crystal, symmetry, case, method, calculated band-gap energy [eV], measured
Zr₆BCl₁₄, "Cmce, No. 64", -, HSE06 hybrid DFT, 0.60, -
K₂CaAtO₆, "Fm-3m, No. 225", -, HSE06 hybrid DFT, 0.12, -
RbNaAlF₆, "P312, No. 149", -, HSE06 hybrid DFT, 0.91, -
Li₂NbO₃, "P-1, No. 2", -, HSE06 hybrid DFT, 0.79, -
TcBr₃, "P6₃/mcm, No. 193", -, HSE06 hybrid DFT, 1.48, -
Cu2MgSiS4, Pmn21, on the r2SCAN structure, G0W0@r2SCAN, 3.22, band gap 3.2 eV (orthorhombic)
AgAsS, "Pnma, No. 62", -, GW (G0W0@HSE06), 0.97, -
Cu₃MoS₄, "P-43m, No. 215", -, HSE06 hybrid DFT, 0.26, -
Ir2S3, Pbcn, -, GW (G0W0@r2SCAN), 1.43, -
AgRhIO₆, "P-31c, No. 163", -, HSE06 hybrid DFT, 0.36, -
ScAm₆O₁₂, "R-3, No. 148", -, HSE06 hybrid DFT, 0.45, -
K₂CuIn₃Se₆, "C2/c, No. 15", based on the r²SCAN-rVV10 crystal structure, "G0W0@r2SCAN, plus r2SCAN's shift by spin-orbit coupling", 2.06, -
Tl₃Co₂Cl₈, "C2/m, No. 12", -, HSE06 hybrid DFT, 0.59, -
SrCuSbOSe₂, "P2₁/m, No. 11", -, GW (G0W0@r2SCAN), 1.95, -
tetragonal ZnF₂, -, geometry optimized with r2SCAN, G0W0@r2SCAN, 8.35, band gap 7.0 eV
AgMo(SO₄)₂, "C2/m, No. 12", -, HSE06 hybrid DFT, 3.91, -
gamma-CuI, "F-43m, No. 216", based on the r²SCAN-rVV10 crystal structure, "G0W0@r2SCAN, plus r2SCAN's shift by spin-orbit coupling", 2.82, band gap 3.12 eV
KCe2S6, Immm, -, HSE06 hybrid DFT, 0.82, -
Ba₂YPdO₆, "Fm-3m, No. 225", -, HSE06 hybrid DFT, 0.26, -
half-Heusler ZrNiSn, -, geometry optimized with r2SCAN, G0W0@HSE06, 0.77, "band gap 0.66 eV (half-Heusler, single crystal, ARPES)"
Ce2O2IBr, P4mm, -, HSE06 hybrid DFT, 3.35, -
LaCuOSe, "P4/nmm, No. 129", geometry optimized with r2SCAN, HLE17, 1.55, "band gap 2.82 eV (tetragonal, direct)"
Ca2BiZrO6, R3, -, HSE06 hybrid DFT, 1.05, -
LiZnN, F-43m, on the r2SCAN structure, G0W0@PBE, 1.91, band gap 1.98 eV (photoacoustic spectroscopy)